Simulation summary

| Formula | Space group | System | Method | Remark | Result | experiment |
|---|---|---|---|---|---|---|
| Na3Ti2Si2O8(PO4) | Cc | - | G0W0@r2SCAN | - | smallest vertical quasi-particle gap at the G₀W₀ level with an r²SCAN reference 5.77 eV; Eg,dir − Eg (G0W0 on r2SCAN) 0.03 eV | - |
| AgIrO3 | Cmcm | - | r2SCAN | - | spectral width of the hyperbolic region 0.12 eV; CIE 1976 a,b chroma 25; CIELAB lightness 59; a* (+ red, − green) 2; b* value 25; plasma energy (minimum over polarisation directions) 0.84 eV | - |
| RbCaSb | P4/nmm | - | G0W0 with spin-orbit coupling | - | computed band gap 2.64 eV | - |
| K2Sn2Ge2O7 | P-3m1 | - | HSE06 | - | computed min. direct gap 4.06 eV | - |
| LaAu2Al | Fm-3m | - | r2SCAN | - | total magnetic moment per atom 0.00 μB/atom | - |
| Mg2RuH4 | Cmcm | temperature: 600, bands: hse06, doping: 20 | Boltzmann transport at a constant relaxation time (r2SCAN's bands fitted to HSE06's, with spin-orbit coupling) | - | p-type Seebeck coefficient S (CRTA, p = 10²⁰ cm⁻³, T = 600 K) 138 μV K⁻¹; conductivity effective mass at a hole concentration of 10²⁰ cm⁻³ and 600 K 0.55 m_0; complexity factor Nv*K* at a hole doping level of 10²⁰ cm⁻³ and T = 600 K 1.1; p-type power factor maximised over carrier concentration at 600 K for a 10 fs scattering time 9.8 μW/(cm K²); maximum p-type power factor along the best axis at 600 K (τ = 10 fs) 19.8 μW/(cm K²); ratio of the maximum p-type power factor along the best axis to the worst-axis power factor at the same carrier concentration and 600 K 5.6 | - |
| RbBaInAs2 | C2/m | - | HSE06 | - | total magnetic moment per atom 0.00 μB/atom | - |
| BaAl(BO3)F2 | P-62c | - | r2SCAN | - | density ρ 4.47 g/cc; decomposition energy (negative if stable) -22 meV atom⁻¹; cohesive energy 6.21 eV atom⁻¹ | - |
| HgSnF6 | R-3 | - | HSE06 | - | computed band gap 4.52 eV | - |
| CsHg2AsI2 | P-4m2 | - | r2SCAN+rVV10 | - | total magnetic moment per atom 0.00 μB/atom | - |
| K8Li6Be6GeF30 | P3 | - | r2SCAN+rVV10 | - | density ρ 2.22 g/cc; cohesive energy 4.67 eV atom⁻¹ | - |
| Li2BeF4 | Cmcm | - | r2SCAN+rVV10 | without LO-TO splitting | highest-frequency Γ mode without LO–TO splitting 921 cm⁻¹ | - |
| antifluorite Na2O | - | - | r2SCAN, of the electrons alone, at long wavelengths | - | refractive index 1.688; optical birefringence 0.000 | - |
| ZrCuSiP | P4/nmm | wavelength: 633, thickness: 10 | r2SCAN | - | CIE 1976 a,b chroma 4; integrated solar absorptance A_sol of an optically flat surface 49 %; T_vis (daylight, 10 nm thick film) 24 %; spectral width of the hyperbolic region 0.00 eV; polarised reflectance contrast ΔR at 633 nm 3 points | - |
| TiSiS4 | I-4 | - | HSE06 | - | computed min. direct gap 2.53 eV | - |
| Na2Cd2TeO6 | C2/m | - | DD-r2SCANH with spin-orbit coupling | - | difference between the lowest direct and fundamental band gaps (E_dir − Eg) in DD-r2SCANH 0.09 eV | - |
| SeCl2 | P4_12_12 | - | r2SCAN+D4 | - | average volume per atom 29.9 A^3/atom | - |
| Y2CBr2 | P-3m1 | - | r2SCAN+rVV10 | - | density ρ 4.90 g/cc; decomposition energy (negative if stable) -31 meV atom⁻¹; cohesive energy 5.43 eV atom⁻¹ | - |
| Na8PdBi7Sb2 | Pmma | wavelength: 633, thickness: 10 | r2SCAN+rVV10, from the optical spectrum | - | Drude plasma frequency 6.28 eV | - |
| Pb3Te2Br2 | C2/m | - | HSE06 | - | computed band gap 1.59 eV | - |
| MoO3 | Cm | - | HSE06 | - | computed band gap 2.87 eV | MoO3 (orthorhombic alpha-MoO3, Pnma): band gap = 3.2 eV |
| La3DyC8 | P4/mmm | - | r2SCAN | - | density ρ 5.72 g/cc; decomposition energy (negative if stable) 43 meV atom⁻¹; DOS at the Fermi level 0.32 per eV per atom | - |
| Y5HfCu6Si6 | P-31m | - | r2SCAN | - | average volume per atom 18.0 A^3/atom | - |
| Hf2Ti2Cu3 | P6/mmm | - | r2SCAN | - | formation enthalpy -0.11 eV atom⁻¹ | - |
| Sb3AsO2S4 | P1 | - | r2SCAN+D4 | - | magnitude of the exchange splitting of the valence band edge 0.00 eV | - |
| La2O2Te | I4/mmm | temperature: 300, bands: hse06, carriers: holes, doping: 19 | AMSET (r2SCAN's bands fitted to HSE06's, with spin-orbit coupling) | - | p-type carrier mobility at 300 K computed with AMSET 24 cm²/Vs; hole drift mobility along the second-best axis at T = 300 K from AMSET 34 cm²/Vs; ratio of POP to total scattering rate for holes in the pristine crystal at T = 300 K 94 %; inverse hole lifetime due to polar phonons in the impurity-free crystal at 300 K 129.4 per ps; hole mobility at p = 10¹⁹ cm⁻³ and 300 K (AMSET) 38 cm²/Vs; AMSET electrical conductivity at 300 K for a hole concentration of 10¹⁹ cm⁻³ 62 S/cm | - |
| Tl4(I2)(IO3)2I2 | P-1 | - | the Bethe-Salpeter equation (on r2SCAN's bands) | - | S1 exciton binding energy (BSE) 0.878 eV; energy of the first non-dark singlet exciton relative to the lowest singlet 593 meV; exciton singlet–triplet splitting 507.1 meV | - |
| K2Be2TeS4 | C2/m | - | r2SCAN, of the electrons alone, at long wavelengths | - | refractive index 2.274; optical birefringence 0.826 | - |
| WMoSe4 | P-6m2 | - | HSE06 | - | valence-band Nv*K* at the HSE06 level 1.1; valence-band DOS effective mass md* from HSE06 0.75 m_0; HSE06 hole effective mass along the lightest direction 0.59 m_0; mh* in the heaviest direction (HSE06) 1.31 m_0; smallest HSE06 direct gap between the top two valence bands near the band edge 0.40 eV; assured valence-band Fermi surface complexity factor Nv*K* from HSE06 1.1 | - |
| CuCd | Pm-3m | - | r2SCAN | - | average volume per atom 15.7 A^3/atom | - |
| ZnAl2S4 | I-4 | window: 120 400 | PBEsol | - | Raman shift of the strongest line from 120 to 400 cm⁻¹ 224 cm⁻¹; Raman efficiency of the most intense line between 120 and 400 cm⁻¹ 1090.5 10⁻⁹ per cm and steradian; differential Raman cross-section per unit volume summed over all non-LO lines between 120 and 400 cm⁻¹ 1345.2 10⁻⁹ per cm and steradian; peak area of the strongest Raman mode in the 120–400 cm⁻¹ region normalized to the area of the entire spectrum 72 %; highest Γ-point phonon frequency without LO–TO splitting 446 cm⁻¹ | - |
| LiRhSeS | P-3m1 | - | r2SCANh | - | total magnetic moment per atom 0.00 μB/atom | - |